DFT results

Ba3Cr2S6 (space group I4/mmm, tetragonal) was studied in optB88-vdW, where its magnetic moment per atom equals 0.54 μ_B/atom. Within DD-r2SCANH, NiSnF6 (space group R-3, rhombohedral) is found to have a magnetic moment per atom of 0.25 μ_B/atom. Within r²SCAN, MgTi2Cu3 (space group P4/mmm) (on the lattice of MgTi2Pd3) is found to have a magnetic moment per atom of 0.34 μ_B/atom. Within PBEsol+SOC, Sr2MnO2Cl2 (space group I4/mmm, tetragonal) (uniaxial strain ε = -1.6% along [001]) is found to have a magnetic moment per atom of 0.66 μ_B/atom. Within PBEsol, TaFeNiAl (space group F-43m, cubic) (using the TaFeIrAl cell parameters) is found to have a magnetic moment per atom of 0.36 μ_B/atom. Within r2SCAN+rVV10, MgV2Rh3 (space group P4/mmm) (on the lattice of MgTi2Rh3) is found to have a magnetic moment per atom of 0.51 μ_B/atom. Within PBEsol, FeCu4In (space group F-43m, cubic) (remark: not the ground state) is found to have a magnetic moment per atom of 0.52 μ_B/atom. Within PBEsol, Sr2FeO2F2 (space group I4/mmm, tetragonal) (uniaxial strain ε = -1.2% along [110]) is found to have a magnetic moment per atom of 0.44 μ_B/atom. Experiment gives unstrained CoPd3 (alloy, Fm-3m) a saturation moment per atom of 0.85 μB (magnetic induction). Within LDA, CoPd3 (space group P4/mmm, tetragonal) (+2% biaxial strain parallel to (001)) is found to have a magnetic moment per atom of 0.72 μ_B/atom. Zr2TiPd2In3 (space group Amm2, orthorhombic) was studied in r²SCAN, where its magnetic moment per atom equals 0.03 μ_B/atom. Within r²SCAN, Ni2CuGa (space group P4/mmm, tetragonal) (using the Pt2CuGa cell parameters) is found to have a magnetic moment per atom of 0.00 μ_B/atom. BaSrMn2Sn2Sb2 (space group Amm2) was studied in r²SCAN, where its magnetic moment per atom equals 1.05 μ_B/atom. EuFeGe3 (space group I4mm, tetragonal) was studied in r²SCAN, where its magnetic moment per atom equals 1.63 μ_B/atom. Within r2SCAN+rVV10, CdCrSn (space group P4/nmm, tetragonal) is found to have a magnetic moment per atom of 0.00 μ_B/atom. MnGa4 (space group Im-3m, cubic) was studied in r2SCAN+SOC, where its magnetic moment per atom equals 0.00 μ_B/atom. PtCo2Pd (space group P4mm, tetragonal) was studied in r²SCAN (remark: doubtful: it relaxed to a cell whose proportions differ from the given one's by over 8%), where its magnetic moment per atom equals 1.16 μ_B/atom.